Simulation summary

DFT-r2SCAN run on FeAl₆ (space group Cmcm, #63), (110)-oriented surface, no spin finished: E_vac − E_F = 4.49 eV
r2SCAN+rVV10 run on NiAs-type BaO (space group P63/mmc) finished: ρ = 6.30 g/cm³, formation energy with respect to competing phases = 9 meV atom⁻¹, E_coh = 5.36 eV/atom [experiment: BaO (Fm-3m): cohesive energy 5.0837 eV per atom (0 K); BaO (halite, Fm-3m): density 6.09 g/cm³ (calculated from molar volume)]
DFT-HSE06 run on cubic CsSnCl3 (space group Pm-3m) finished: calculated minimum vertical gap between the valence and conduction bands = 1.14 eV [experiment: band gap 2.83 eV (cubic perovskite, powder, 300 K, UV-visible diffuse reflectance)]
DFT-r2SCAN run on BaSr₇MnTi₇O₂₄ (space group R3m, #160) finished: ΔH_f = -3.34 eV/atom